Calculated properties

| Formula | Symmetry | experiment | Method | Remark | Result |
|---|---|---|---|---|---|
| KHCO₂ | Cmcm, #63 | formation enthalpy = -679.7 kJ/mol (298.15 K, critically evaluated thermochemical data) | r2SCAN meta-GGA | - | E_form -1.38 eV atom⁻¹ |
| Y₈P₃I₈ | P3̄m1, #164 | - | r2SCAN+rVV10 | the magnetic order is undecided | highest magnetic moment on any atom 0.34 Bohr magnetons; net magnetization 0.03 T; absolute value of the spin polarization at E_F 25 %; E(lowest non-FM order) − E(FM) 0.0 meV per magnetic atom |
| Rb₃AuC₄ | I4/mmm, #139 | - | DD-r2SCANH with spin-orbit coupling | - | calculated band gap E_g 4.77 eV |
| Rb₂PH₂ | Cm, #8 | - | r2SCAN meta-GGA | - | average volume per atom 26.8 Å³/atom |
| Rb₂Mg₂BiSb | P4mm, #99 | - | HSE06 hybrid DFT | - | calculated band gap E_g 1.36 eV |
| Cs₂SeCl₆ | Fm3̄m, #225 | - | r2SCAN+rVV10 | - | magnetization M 0.00 μB/atom |
| PbSnTe2 | R-3m | - | HSE06 hybrid DFT | - | calculated band gap E_g 0.71 eV |
| UMgGa | P6̄2m, #189 | - | r2SCAN meta-GGA | the magnetic order is undecided | highest magnetic moment on any atom 2.65 Bohr magnetons; absolute value of the spin polarization at E_F 67 % |